First-principles data

We ran vdW-DF3-opt1 on Sn3Ge2S10 (No. 164) (-0.8% biaxial strain in the (0001) plane) and found that its V/N is 21 Å³/atom.
When CuPt-ordered In2SbAs is calculated with vdW-DF3-opt1, the V/N is 32 Å³/atom.
When LiS (No. 2) is calculated with DFT-r2SCAN, the V/N is 18 Å³/atom.
When unstrained Nb3In (Pm-3n) is measured, the volume is 18.64 Å³/atom (diffraction). When β-W-type Nb3In (-1% biaxial strain in the (110) plane) is calculated with PET-OMAD-S (machine-learned potential), the V/N is 18 Å³/atom.
We ran DFT-PBEsol on BaCaAlAu2 (No. 119) and found that its V/N is 26 Å³/atom.
When Ba4SrTe5 (No. 166) (+1.2% uniaxial strain along [0001]) is calculated with rev-vdW-DF2, the V/N is 42 Å³/atom.
We ran DFT-HSE06 on wurtz-kesterite Ag2ZnSiS4 (-3% uniaxial strain along [001]) and found that its V/N is 21 Å³/atom.
Measurements on ZnO (P63mc) find a volume of 11.90 Å³/atom (293 K, diffraction). We ran PBEsol+D3(BJ) on B3 ZnO and found that its V/N is 12 Å³/atom.
We ran DFT (LDA) on BeCdSeTe (Pmm2) (+1.5% biaxial strain in the (100) plane) and found that its V/N is 25 Å³/atom.
When MoCoSi (No. 189) is calculated with DFT-PBEsol, the V/N is 12 Å³/atom.
We ran PET-MAD-S 1.6 (machine-learned potential) on Hf2N (No. 136) and found that its V/N is 15 Å³/atom.
We ran DFT-HSE06 on TaNb3BC3 (No. 8) and found that its V/N is 11 Å³/atom.
As measured, NbSn2 (Fddd) has a volume of 22.12 Å³/atom (diffraction). When NbSn2 (No. 140) is calculated with vdW-DF2, the V/N is 25 Å³/atom.
We ran DFT-r2SCAN on SrPtGa (No. 194) and found that its V/N is 24 Å³/atom.
We ran DFT-HSE06 on CaZnGa2Al (No. 119) (+3% biaxial strain in the (001) plane) and found that its V/N is 21 Å³/atom.
When Mg2CoAg (No. 123) is calculated with DFT-r2SCAN (remark: doubtful: a missing or small moment may come from starting with too little spin, or none), the V/N is 16 Å³/atom.
When MgPt6Ag (No. 225) is calculated with DFT-PBEsol, the V/N is 15 Å³/atom.
We ran DFT-PBEsol on AuCuIn2Te4 (No. 121) and found that its V/N is 31 Å³/atom.
We ran SevenNet-0 (machine-learned potential) on Ba3Ti2O7 (No. 42) (-1.5% uniaxial strain along [010]) and found that its V/N is 15 Å³/atom.
We ran DFT-PBEsol on PbTa2O6 (No. 12) and found that its V/N is 15 Å³/atom.
When Au2Bi2O2SSe (P4mm) is calculated with r2SCAN+D3(BJ), the V/N is 18 Å³/atom.
We ran DFT-PBEsol on Si7C (No. 25) (-1.2% uniaxial strain along [010]) and found that its V/N is 17 Å³/atom.
In the lab, unstrained SiO2 (P3121) shows a volume of 12.58 Å³/atom (diffraction). We ran CHGNet 0.3.0 (machine-learned potential) on SiO2 (No. 5) (+1.5% uniaxial strain along [100]) and found that its V/N is 18 Å³/atom.
We ran PET-OMAD-S (machine-learned potential) on Cs4TlI4Cl (No. 79) (+0.8% uniaxial strain along [100]) and found that its V/N is 51 Å³/atom.
When In2Al2PSb3 (No. 115) is calculated with DFT-r2SCAN, the V/N is 30 Å³/atom.
Experimentally, unstrained CuSbS2 (Pnma) has a volume of 20.70 Å³/atom (diffraction). We ran PET-OMat-S (machine-learned potential) on chalcostibite CuSbS2 (Pnma) (+0.5% uniaxial strain along [001]) and found that its V/N is 21 Å³/atom.
We ran PET-OMAD-S (machine-learned potential) on ScAgTe2 (P-3m1) and found that its V/N is 25 Å³/atom.
We ran DFT (LDA) on Sn2GeSi (No. 25) (+0.75% biaxial strain in the (001) plane) and found that its V/N is 27 Å³/atom.
When WGe2 (No. 139) (-2% biaxial strain in the (001) plane) is calculated with SevenNet-l3i5 (machine-learned potential), the V/N is 15 Å³/atom.
When BaSr3Hg4In4 (No. 6) is calculated with DFT-HSE06, the V/N is 30 Å³/atom.
We ran rMS-RPBEl on MgAg2SnSe4 (No. 121) (+0.5% biaxial strain in the (100) plane) and found that its V/N is 28 Å³/atom.
We ran DFT-r2SCAN on In2Al3As4Sb (No. 160) and found that its V/N is 26 Å³/atom.